Crystal; Symmetry; System; Theory; Remark; Result; expt.
ordered Sn0.5Ge0.5C7; #115; -; DFT-r2SCAN; -; calculated smallest valence-to-conduction band gap at the same k-point 2.019 eV; -
CrCoS2I2; -; isolated sheet, on the lattice of CoCrS2Br2; PBEsol+U; -; "average DOS within approximately ±0.2 eV of the Fermi level 0.273 states/eV per atom; spin polarization near E_F 68.54 %; highest spin magnetic moment among all atomic sites 3.089 μB"; -
NiMg3Si2O8; #26; -; DFT-PBEsol; -; highest spin magnetic moment among all atomic sites 1.593 μB; -
NbS2; P-3m1; -; vdW-DF-cx; -; "average DOS within approximately ±0.2 eV of the Fermi level 0.556 states/eV per atom; average band velocity magnitude at E_F 4.734 10⁵ m/s; modulus of rigidity (Hill average) 40.73 GPa; E_VRH 96.90 GPa; C11 173.3 GPa; C12 35.42 GPa"; -
W3MoS2Se6; Pm; +4.5% uniaxial strain along [010], other dimensions held; GFN1-xTB (tight binding); -; "orientationally averaged effective hole mass (harmonic average) 0.700 m₀; energy relative to the unstrained structure 17.99 meV atom⁻¹; uniaxial stress (+ tensile, − compressive) 6.543 GPa"; -
Mg6S2Se3Te; #156; -; PET-MAD-S 1.6 (machine-learned potential); -; "C44 15.57 GPa; ν (Hill average) 0.337; polycrystalline longitudinal sound velocity 4.841 km s⁻¹; v_t (polycrystal) 2.401 km s⁻¹; Debye temperature from elastic wave velocities 270.2 K"; -
rock salt silicon carbide; #225; -; revPBE; doubtful: it includes the strain energy of another functional's geometry; ΔE relative to the ZB phase 754.4 meV atom⁻¹; -
ordered TiNiGe0.5Si0.5; #11; -0.5% biaxial strain in the (010) plane; DFT-r2SCAN; doubtful: the average over energy may be far from the value at the Fermi level itself, and can even change the other way; average DOS within approximately ±0.4 eV of the Fermi level 0.487 states/eV per atom; -
ordered Hg0.5Cd0.5BaO2; #123; on the lattice of HgBa2CuO4; DFT-PBEsol; -; average DOS within approximately ±0.2 eV of the Fermi level 0.294 states/eV per atom; -
ordered Mg0.5Hg0.5Se0.25Te0.75; #6; -; SevenNet-0 (machine-learned potential); -; lowest zone-center optical phonon frequency (negative if imaginary) 17.58 cm-1; -
Ti2ZrBa3O9; #123; -0.5% biaxial strain in the (001) plane; DFT-PBEsol; -; "energy relative to the unstrained structure 0.875 meV atom⁻¹; half-trace of the in-plane stress tensor (compression negative) -1.820 GPa"; -
AgLi4Cl5; #166; +2% uniaxial strain along [11-20]; DFT-PBE; -; "c lattice constant 45.85 Å; density 2.841 g/cm3; ⟨d_NN⟩ 2.587 Å; shortest Li nearest-neighbour distance 2.559 Å; longest Li bond length in the first coordination shell 2.619 Å; average lateral strain -0.515 %"; -
ScAl3N4; Pm-3m; +1% uniaxial strain along [110]; DFT-PBEsol; -; "lowest zone-center optical phonon frequency (negative if imaginary) 245.2 cm-1; average ε_∞ 6.666"; -
Sc2NbMg; #25; at 8 GPa; DFT-PBEsol; -; "cell parameter a 2.932 Å; b 4.745 Å; c lattice constant 5.464 Å; density 4.524 g/cm3; ⟨d_NN⟩ 2.923 Å; mean Nb-site bond distance (CN = 12) 2.988 Å"; -
aluminium iodide; -; isolated sheet, +2% biaxial strain in its plane; DFT-PBE; -; E_vac − E_VBM 6.36 eV; -
3R-WS2; R3m; -2.25% biaxial strain in the (0001) plane; PBE+D3(BJ); -; strain perpendicular to the (0001) plane 1.142 %; -
ordered AlP0.5As0.5; #160; -2.4% biaxial strain in the (0001) plane; DFT-r2SCAN; -; calculated bandgap energy 1.49 eV; -
ordered Sn0.5Ge0.5O2; #13; -3.6% biaxial strain in the (100) plane; DFT-PBEsol; -; average volume per atom 10.1 Å3/atom; -
Ta5Zr2C7; #12; +0.8% uniaxial strain along [001]; DFT-PBEsol; -; average volume per atom 11.4 Å3/atom; -
zirconium orthosilicate; #216; -; DFT-PBEsol; -; average volume per atom 23.4 Å3/atom; ZrSiO4 (I41/amd): volume = 10.86 Å³/atom (diffraction)
Al3Ga2ScN6; #8; -; DFT-r2SCAN; -; average volume per atom 11.4 Å3/atom; -
MnTlCs2Cl6; #225; -; vdW-DF-C09; -; magnetic moment 0.40 μ_B/atom; -
Na2SrGeS4; I-42m; +3% uniaxial strain along [001]; r2SCAN+D3(BJ); -; calculated smallest valence-to-conduction band gap at the same k-point 2.883 eV; unstrained Na2SrGeS4 (R3c): band gap = 3.8 eV (powder, optical absorption edge)
ZnCd2Cl6; #164; +4.5% uniaxial strain along [11-20]; r2SCAN+D3(BJ); -; average lateral strain -1.496 %; -